Simulation summary

With DFT-HSE06, we obtain for the (0 1 0) surface of monoclinic InCdLiSe3 in Cm (10.5 Å film) a calculated band gap of 2.54 eV.
With DFT-PBEsol, we obtain for the (001) surface of EuI2 in Pnma (8.2 Å film) (remark: doubtful) a calculated band gap of 0.41 eV.
Calculations on triclinic K2RbBr3 in P1 with DSH yield a calculated band gap of 7.55 eV.
Calculations on hexagonal ZnZr6Sb2 in P-62m with BEEF-vdW yield a calculated band gap of 0.00 eV.
Calculations on the (1 0 0) surface of monoclinic Pb3SSeTe in C2/m (19.5 Å film) with MS-B86bl yield a calculated band gap of 0.57 eV.
With DFT-HSE06, we obtain for ScSbSe in P4/nmm a calculated band gap of 0.00 eV.
With DFT-HSE06, we obtain for the (1 0 0) surface of orthorhombic IrNb in Pmma (20.5 Å film) a calculated band gap of 0.00 eV. Measurements on bulk IrNb (phase not stated) find a band gap of 0 eV (a metal, no gap).
With HSEsol, we obtain for orthorhombic MoTi2Ge2Si4 in C222 a calculated band gap of 0.00 eV.
With DFT-HSE06, we obtain for the (1 1 1) surface of cubic Zn3Mo in Pm-3m (11.0 Å film) a calculated band gap of 0.00 eV.
With DFT (LDA), we obtain for tetragonal Sn2In2Ag in I4mm a calculated band gap of 0.00 eV.
Calculations on the (0 0 1) surface of monoclinic ZnNaCsS2 in C2/c (8.2 Å film) with DFT-HSE06 yield a calculated band gap of 3.00 eV.
Calculations on the (10-10) surface of trigonal tristrontium diphosphide in P-3m1 (8.8 Å film) with DFT-HSE06 yield a calculated band gap of 0.31 eV.
With HSEsol, we obtain for the (11-20) surface of trigonal ZnCuTe2 in P3m1 (4.1 Å film) a calculated band gap of 0.00 eV.
With EV93, we obtain for orthorhombic Zn4YCa in Immm a calculated band gap of 0.00 eV.
Calculations on cubic SnTlCaLi in F-43m with sX-LDA (remark: doubtful: the gap is so narrow that the bands may be crossed or inverted) yield a calculated band gap of 0.09 eV.
With DFT-HSE06, we obtain for TiAlN2 in P3m1 a calculated band gap of 0.00 eV.
Calculations on a slab cut parallel to the (001) plane of LaCa4Se5 (about 15 Å thick ({100} on the underlying cubic axes), with Zn for the outermost Ca) with DFT-HSE06 yield a calculated band gap of 0.00 eV.
With HSEsol, we obtain for a slab cut parallel to the (100) plane of Ni5Pt4 (about 8 Å thick ({110} on the underlying cubic axes), with Cu for the outermost Ni) a calculated band gap of 0.00 eV.
With HISS, we obtain for tetragonal TiZr4C5 in I4/mmm a calculated band gap of 0.00 eV.
Calculations on cubic CuCr4Te8 in F-43m with DFT-HSE06 yield a calculated band gap of 0.00 eV.
With DFT-PBEsol, we obtain for CoNi2Cu in R-3m a calculated band gap of 0.00 eV.
Calculations on the (1 0 1) surface of monoclinic In4Mg4Ba5 in C2/m (9.4 Å film) with AM05 yield a calculated band gap of 0.00 eV.
With DFT (LDA), we obtain for Tl2SnFCl5 in I4mm a calculated band gap of 2.44 eV.
With DFT-HSE06, we obtain for the (1 0 1) surface of tetragonal ScYAs in P4/nmm (10.8 Å film) a calculated band gap of 0.00 eV.
With HSE06+D3, we obtain for monoclinic SbAsO3 in P21/c a calculated band gap of 4.59 eV.
Calculations on the (0 1 0) surface of orthorhombic Ti6O in Cmmm (8.1 Å film) with PBEsol+DMFT yield a calculated band gap of 0.00 eV.
Calculations on the (1 0 0) surface of tetragonal Cd5SeTe4 in I-4m2 (4.5 Å film) with HSE03 yield a calculated band gap of 2.36 eV. When bulk Cd5SeTe4 (alloy, F-43m) is measured, the band gap is 1.43 eV (photoluminescence).
Calculations on tetragonal Th2NSbO in I-4m2 with DFT (LDA) yield a calculated band gap of 0.39 eV.
With optB86b-vdW, we obtain for the (1 0 0) surface of orthorhombic Sn3Pd2Mg8 in Cmmm (4.3 Å film) a calculated band gap of 0.00 eV.
Calculations on rhombohedral MnAgSe2 in R3m with DFT-HSE06 (remark: not the ground state) yield a calculated band gap of 0.00 eV.
Calculations on the (1 1 0) surface of orthorhombic ZnCuBa2 in Amm2 (9.8 Å film) with HSE12 yield a calculated band gap of 0.00 eV.
Calculations on the (0 0 1) surface of orthorhombic SnGe3 in Cmcm (8.3 Å film, hydrogen-capped) with HISS yield a calculated band gap of 1.68 eV.